Simulation summary

Cr4O5(OH)3 in Pm was studied in r²SCAN+U, where its energy above competing phases equals 11 meV/atom and its states at Fermi level equals 0.06 per eV per atom.

Within r²SCAN+rVV10, LiBa3Ru in P6_3/mmc is found to have a calculated band gap of 0.0 eV.

Within HSE06, Na2ZnSe2 in Ibam is found to have a calculated band gap of 2.8 eV. When it is measured, the band gap is 2.9 eV (powder, diffuse reflectance).

OsMoBr6 in Pmm2 was studied in r²SCAN+U+rVV10, where its density equals 5.66 g/cm³ and its energy above competing phases equals 55 meV/atom.

Within HSE06, BeF2 in I4/mcm is found to have a calculated band gap of 10.9 eV.

Within HSE06, ZnFe2Se4 in I-4 is found to have a formation energy of -0.5 eV/atom.

Within r²SCAN+rVV10, MgSO3·5H2O in P1 (no spin) is found to have a formation energy of -1.3 eV/atom.

MgV2O5 in Cmcm was studied in r²SCAN+U+rVV10, where its largest atomic moment equals 0.70 μB, its magnetisation equals 0.00 T and its lead of parallel spins over the best other order equals -3 meV per magnetic atom.

KAu in Fm-3m was studied in HSE06, where its calculated band gap equals 2.5 eV.

PbTa2S2 in P-6m2 was studied in r²SCAN+rVV10, where its density equals 9.97 g/cm³, its cohesive energy equals 5.60 eV/atom and its states at Fermi level equals 0.326 per eV per atom.

Within r2SCAN, KMn2AsTe in I4mm is found to have a largest atomic moment of 4.05 μB, a magnetisation of 0.00 T and a lead of parallel spins over the best other order of -380 meV per magnetic atom.

Within r2SCAN, Ra3In2O5Cl2 in I4/mmm is found to have a share of O p in the valence edge of 94 %.